Compound & Symmetry & Case & Functional & Atomic volume [Å³ per atom] & measured \\
\hline
rhombohedral ordered In$_{0.5}$GaAl$_{0.5}$O$_3$ & R3 & biaxially strained by +1% in the (0001) plane & DFT (PBE) & 10.6 & - \\
tetragonal Au$_4$V & I4/m & biaxially strained by +2.4% in the (110) plane & SevenNet-l3i5 (machine-learned potential) & 17.6 & - \\
WRuIrCo & Pmmm & - & DFT (PBEsol) & 13.2 & - \\
Co5Ni3Al18 & Cm & - & DFT (PBE) & 13.9 & - \\
NaLiC2 & Imm2 & - & DFT (PBEsol) & 15.0 & - \\
hexagonal BaTiS3 & P63/mmc & -0.5% uniaxial strain along [1-100] & DFT (PBE) & 23.4 & unstrained BaTiS3 (P63/mmc): volume = 22.92 Å³/atom (diffraction) \\
monoclinic ordered CdW$_{0.5}$Mo$_{0.5}$O$_4$ & P2 & uniaxial strain ∥ [001]: +1.2% & DFT (PBEsol) & 12.5 & - \\
tetragonal Be$_2$PbGe$_2$ & P4/nmm & uniaxial strain ∥ [100]: +3% & DFT-LDA & 16.3 & - \\